First-principles data

formula & symmetry & system & method & remark & highest Γ-point phonon frequency [1/cm] & experiment \\
\hline
orthorhombic ScTaO$_4$ & Cmmm & - & MACE-MPA-0 (machine-learned potential) & without LO-TO splitting & 774 & - \\
orthorhombic BN & Fmm2 & uniaxial [100] strain of +1.2% & LDA & without LO-TO splitting & 1377 & unstrained BN (hexagonal, AA' stacking, P63/mmc): highest zone-centre phonon = 1366 cm⁻¹ (Raman spectroscopy) \\